Calculated properties

Within DFT-HSE06, MgCdZn3O5 [R3m] is found to have a calculated energy band gap of 2.01 eV.

InGa4PSb4 [I-4, tetragonal] was studied in PET-MAD-S 1.6 (machine-learned potential), where its elastic stiffness constant C44 equals 38.54 GPa, its Poisson's ratio (Voigt–Reuss–Hill average) equals 0.252, its Vickers hardness HV from an empirical formula equals 4.525 GPa, its vL (polycrystal) equals 4.083 km/s, its polycrystalline transverse sound velocity equals 2.351 km/s and its Debye temperature derived from elastic moduli equals 256.2 K.

Within DFT-HSE06, BaSr2CaS4 [Cmmm, orthorhombic] is found to have a calculated energy band gap of 3.24 eV.

Within DFT-HSE06, Ni2B [I4/mcm, tetragonal] (uniaxially strained by +2.4% along [001]) (remark: without LO-TO splitting) is found to have a highest phonon wavenumber at q = 0 (without LO–TO splitting) of 452 cm^-1.

CsRbNa4Cu2S4 [Cmmm, orthorhombic] was studied in DFT-PBEsol (remark: doubtful: the cell and its end members may not have kept one structure), where its mixing enthalpy with respect to I4/mmm CsNa2CuS2 and I4/mmm RbNa2CuS2 equals 0.445 meV atom⁻¹.

Within DFT-PBEsol, CuNi2Sn [P4/mmm] (remark: doubtful: the cell and its end members may not have kept one structure) is found to have a mixing enthalpy with respect to Pm-3m Ni3Sn and Pm-3m Cu3Sn of -8.832 meV atom⁻¹.

YZn3N3 [P63/mmc, hexagonal] was studied in DFT-PBEsol, where its hole eff. mass (directional harmonic avg.) equals 0.309 mₑ, its G_Hill equals 87.64 GPa, its polycrystalline Young's modulus (Hill) equals 221.6 GPa, its elastic stiffness constant C11 equals 297.5 GPa and its elastic stiffness constant C12 equals 113.0 GPa.

Within rVV10, Sn2PtS4Se2 [C2/m] (-0.5% biaxial strain in the (100) plane) is found to have a cell volume per atom of 23.3 Å³/atom.

Ni5Pb [R32, rhombohedral] was studied in DFT-HSE06, where its DOS near EF (about ±0.2 eV) equals 0.316 states/eV per atom, its near-EF spin polarization equals -15.23 % and its maximum atom-resolved spin moment equals 0.932 Bohr magnetons.

Within PET-MAD-S 1.6 (machine-learned potential), BaCd3Te4 [Cmmm, orthorhombic] is found to have a lowest q = 0 optical phonon frequency ν_opt (minus sign if imaginary) of -50.04 cm^-1.

Within DFT-HSE06, Mg2La2Pd [I4/mmm, tetragonal] (-1.5% equibiaxial strain in (001)) is found to have a cell volume per atom of 27.1 Å³/atom.

Within DFT-r2SCAN, TiNiCuAl [F-43m, cubic] (+0.5% equibiaxial strain in (001)) (remark: without LO-TO splitting) is found to have a highest phonon wavenumber at q = 0 (without LO–TO splitting) of 320 cm^-1.

BaSc2Ag3 [P4/mmm, tetragonal] (lattice fixed to that of BaY2Ag3) was studied in WC, where its calculated energy band gap equals 0.00 eV.

Within HISS, Ga2SeTe2 [Imm2, orthorhombic] (at p = 8 GPa) is found to have a calculated lowest direct band-gap energy E_dir of 1.737 eV. Experiment gives Ga2SeTe2 (defect zincblende with ordered vacancy planes, F-43m) at ambient pressure a band gap of 1.22 eV (optical transmission and reflectance).

LuSbO4 [P2/c, monoclinic] was studied in DFT-PBEsol (remark: without LO-TO splitting), where its highest phonon wavenumber at q = 0 (without LO–TO splitting) equals 724 cm^-1.

ScMnNi4 [F-43m, cubic] was studied in DFT-PBEsol, where its formation energy equals -0.30 eV per atom.

Mo3WO12 [P1, triclinic] was studied in BEEF-vdW, where its cell volume per atom equals 14.2 Å³/atom.

Hg6ZnS2Se5 [R3m] (+2.25% shear strain between [0001] and [1-100]) was studied in r2SCAN+rVV10, where its E_strain equals 0.506 meV atom⁻¹ and its stress in shear equals 0.268 GPa.

Fr2RbH3 [I4/mmm, tetragonal] (under biaxial strain of -3% in the (100) plane, other dimensions fixed) was studied in HSEsol+SOC, where its calculated lowest direct band-gap energy E_dir equals 2.775 eV.

Within DFT-PBEsol, Cd2MgZn3S6 [P1] is found to have an incompressibility of 68 GPa.

Ca2SiAl [Cmcm] was studied in r2SCAN+D3(BJ)-ATM, where its DOS near EF (about ±0.2 eV) equals 0.480 states/eV per atom.

Within DFT-PBEsol, YPt2Pd [P4/mmm, tetragonal] is found to have an elastic stiffness constant C13 of 140.5 GPa, an elastic stiffness constant C33 of 255.6 GPa, an elastic stiffness constant C44 of 93.57 GPa, a directionally averaged bare plasma frequency of 4.794 eV, an in-plane Drude plasma frequency of 4.949 eV and an intraband plasma frequency ωp (E ∥ c) of 4.468 eV.

Within DFT-r2SCAN, Mg5SSeTe3 [R3m] is found to have a lowest q = 0 optical phonon frequency ν_opt (minus sign if imaginary) of 29.73 cm^-1.

CaMgGe3 [Pmn21, orthorhombic] was studied in DFT (LDA), where its cell volume per atom equals 23.8 Å³/atom.

Within mBEEF, Be4SeTe3 [P-4m2] (at 6 GPa) is found to have a calculated lowest direct band-gap energy E_dir of 2.282 eV.

NbWSeTe3 [P3m1, trigonal] was studied in optB88-vdW, where its DOS near EF (about ±0.2 eV) equals 0.621 states/eV per atom.

Within PET-OMAD-S (machine-learned potential), Ba2NiSbO6 [Fm-3m, cubic] is found to have a vL (polycrystal) of 5.954 km/s, a polycrystalline transverse sound velocity of 3.393 km/s and a Debye temperature derived from elastic moduli of 479.5 K.

La3ScS4 [Cmmm, orthorhombic] was studied in PET-OMAD-S (machine-learned potential), where its G_Hill equals 30.01 GPa, its polycrystalline Young's modulus (Hill) equals 81.92 GPa, its Poisson's ratio (Voigt–Reuss–Hill average) equals 0.365, its vL (polycrystal) equals 5.108 km/s, its polycrystalline transverse sound velocity equals 2.357 km/s and its Debye temperature derived from elastic moduli equals 279.4 K.

Within PET-OMat-S+D3(BJ) (machine-learned potential), In3Ga2P3Sb2 [R3m, rhombohedral] (uniaxial strain ∥ [1-100]: +3%, transverse dimensions constant) (remark: without LO-TO splitting) is found to have a highest phonon wavenumber at q = 0 (without LO–TO splitting) of 338 cm^-1.

Within DFT-r2SCAN, BaAuGa3 [I4mm, tetragonal] (remark: without LO-TO splitting) is found to have a highest phonon wavenumber at q = 0 (without LO–TO splitting) of 176 cm^-1.

Ca2VN3 [C2/c, monoclinic] (lattice fixed to that of Ca2NbN3) was studied in DFT-r2SCAN (remark: without LO-TO splitting), where its highest phonon wavenumber at q = 0 (without LO–TO splitting) equals 743 cm^-1.

HgTe [F-43m] (-1.2% biaxial strain in the (001) plane) was studied in CAM-B3LYP, where its calculated energy band gap equals 2.13 eV. Experimentally, unstrained HgTe (F-43m) has a band gap of 0 eV (a semimetal, at an unstated temperature).